Computed values

cubic Zr2MnS4 (No. 227), no spin | SCAN+rVV10 (remark: doubtful: it includes the strain energy of another functional's geometry) | energy difference ΔE with respect to the ferromagnetically initialised state 2444 meV per Mn atom
Ni4Ag3 (I4/mmm) | EAM (force field) | mean atomic volume 14.0 Å³ per atom
monoclinic C4HN5 (No. 14), +1.5% uniaxial strain along [100], other dimensions held | DD-RSH-CAM | computed band-gap energy 7.13 eV
beta-HgS, +3.6% uniaxial strain along [110], other dimensions held | r2SCAN meta-GGA | mean NN distance 2.601 Å | shortest bond length from S to its first coordination sphere 2.601 Å | maximum first-shell S–neighbour separation r_max 2.605 Å
Cu2HgSiSTe3 (Cm) | HSE06 hybrid DFT | mean atomic volume 25.9 Å³ per atom
B2PAs (R3m), +2.4% biaxial strain in the (10-10) plane | DD-PBE0 | computed lowest direct bandgap 3.140 eV
monoclinic Sr2RuFeO6 (No. 12), -1% uniaxial strain along [100] | DFT (PBEsol) (remark: doubtful: two programs disagree under PBEsol) | N(E) within ~0.2 eV of EF 0.480 states/eV per atom | spin polarization P close to the Fermi level 25.07 % | maximum spin magnetic moment on a single atom 2.701 Bohr magnetons | elastic strain energy 0.505 meV atom⁻¹
orthorhombic Ni3Se2 (No. 63) | MACE-MPA-0 (machine-learned potential) | mean atomic volume 13.8 Å³ per atom; vs experimental value: Ni3Se2 (R32): volume 15.21 Å³/atom (diffraction)
HfTiNbSn (P4mm) | HISS | mean atomic volume 19.3 Å³ per atom
rhombohedral RbYIn2Br6 (No. 146), -1.6% biaxial strain in the (10-10) plane | r2SCAN meta-GGA | mean atomic volume 39.1 Å³ per atom
monoclinic C18H10Cl2Bi2 (No. 14) | HSE06+D3 | ρ_calc 2.645 g/cm^3 | mean NN distance 1.311 Å | a-axis length 14.15 Å | cell length b 7.897 Å | cell parameter along the c axis 8.094 Å | β (conventional cell) 96.74 degrees
moganite (SiO2) | DFT (PBEsol) | conduction-band effective mass 0.50 m_0; vs experimental value: SiO2 (amorphous): electron mass 0.5 m_e (film, tunnelling effective mass, thermally grown thin oxide, Fowler-Nordheim tunnelling)
tetragonal Hf4Ni4TlInSb2 (No. 82), on the lattice of Hf4Pt4TlInSb2 | r2SCAN meta-GGA | mean NN distance 2.729 Å | ⟨d⟩ from the Ni site to its 8 NNs 2.752 Å
tetragonal PdCu (No. 123), on the lattice of AuCu | HSE06 hybrid DFT | computed band-gap energy 0.00 eV; vs experimental value: unstrained PdCu (Pm-3m): band gap 0 eV (metallic, no gap)
rhombohedral VB3 (No. 166), -1.6% uniaxial strain along [1-100] | PET-MAD-S 1.6 (machine-learned potential) | mean atomic volume 7.7 Å³ per atom
tetragonal Ru4CuAl5 (No. 123), +3% uniaxial strain along [100] | DFT (PBEsol) | mean atomic volume 13.3 Å³ per atom
orthorhombic Ca4TeSF4 (No. 65) | r2SCAN meta-GGA | maximum first-shell Ca–neighbour separation r_max 2.329 Å
Mn2AlB2 MAB phase (Cmmm), -1.2% biaxial strain in the (001) plane | PBEsol+DMFT | largest long-lived d-shell local moment in the paramagnetic state 0.488 Bohr magnetons | largest instantaneous d-electron local moment 1.866 Bohr magnetons | quasiparticle mass enhancement 1.625
orthorhombic V3ReS6Se2 (No. 44) | r2SCAN+D3(BJ) (remark: doubtful: it includes the strain energy of another functional's geometry) | formation energy from the elements -0.94 eV per atom
Zn2In2S5 (R3m), -0.75% biaxial strain in the (11-20) plane | HSE06+D3 | mean atomic volume 21.7 Å³ per atom; vs experimental value: unstrained Zn2In2S5 (R3m): volume 22.00 Å³/atom (diffraction)
triclinic C44H34N2Se6 (No. 2) | rVV10 | mean atomic volume 10.3 Å³ per atom
tetragonal Hf2MnIr2NiAl2 (No. 115) | DFT (PBEsol) | compression modulus 208 GPa
rhombohedral Sc4RuCo2Zn (No. 166) | r2SCAN meta-GGA | mean atomic volume 16.1 Å³ per atom
AlNbRu4Co2 (Pmm2) | SevenNet-0 (machine-learned potential) (remark: doubtful: it relaxed to a cell whose proportions differ from the given one's by over 8%) | lowest optical-branch frequency at the BZ center (negative for an imaginary mode) 82.91 cm⁻¹
rhombohedral Zr2NbB6 (No. 166) | LAK | N(E) within ~0.2 eV of EF 0.195 states/eV per atom
rhombohedral BeCd6Te7 (No. 146) | HSE06 hybrid DFT | computed lowest direct bandgap 1.790 eV | hole effective mass mh* harmonically averaged over directions 0.246 m_0
orthorhombic Ni5In3 (No. 65), -1.6% biaxial strain in the (010) plane | r2SCAN meta-GGA | maximum first-shell Ni–neighbour separation r_max 2.829 Å | out-of-plane strain ε⊥ for the (010) orientation 1.790 %
triclinic C16H4Cl4P4 (No. 2) | DFT-LDA (remark: doubtful: it includes the strain energy of another functional's geometry) | formation energy from the elements 0.23 eV per atom
NaCuIn2Se4 (C2) | Hartree-Fock | computed band-gap energy 7.73 eV
trigonal Zr3SSe2Te3 (No. 156) | HSE06 hybrid DFT (remark: doubtful) | computed lowest direct bandgap 0.942 eV
tetragonal TiSn (No. 139) | PBEsol+DMFT | largest long-lived d-shell local moment in the paramagnetic state 0.270 Bohr magnetons | largest instantaneous d-electron local moment 1.681 Bohr magnetons | quasiparticle mass enhancement 1.255
Ba3Lu2Se6 (I4/mmm) | DFT (PBEsol) | formation energy from the elements -1.89 eV per atom